DFT results

## HoIrSn (space group P-62m)
r²SCAN, from the Fermi surface results
⟨ħω_p⟩: 3.42 eV

## MgTe (space group F-43m)
G₀W₀@r²SCAN results
calculated electronic energy gap Eg in the G0W0 approximation: 4.18 eV
experiment: band gap = 3.6 eV

## Sr2CuO2Br (space group R-3m)
DFT-HSE06 results
calculated direct band gap: 4.23 eV
calculated Eg^SOC: 4.14 eV

## Mg6TiO8 (space group Fm-3m)
derived from HSE06, and from the study of self-trapping (r²SCAN, with the carrier's self-interaction removed), with any spin-orbit correction results
calculated bandgap with any SOC correction, minus the depth of the hole polaron level: 3.61 eV

## BaAlGe (space group P-6m2)
r²SCAN+rVV10 results
theoretical density: 4.67 g/cm³
energy relative to competing phases: -19 meV atom⁻¹
energy of cohesion: 3.93 eV/atom
N(EF): 0.46 per eV per atom

## LiZnN (space group F-43m)
evGW0 results
calculated bandgap: 2.18 eV
experiment: band gap = 1.91 eV (at an unstated temperature)

## GdMgNi3B (space group P6/mmm)
r²SCAN+rVV10 results
elastic shear modulus: 61 GPa
Young's modulus: 158 GPa

## ScReAl (space group Imma)
DFT-r2SCAN results
magnetization M: 0.00 Bohr magnetons per atom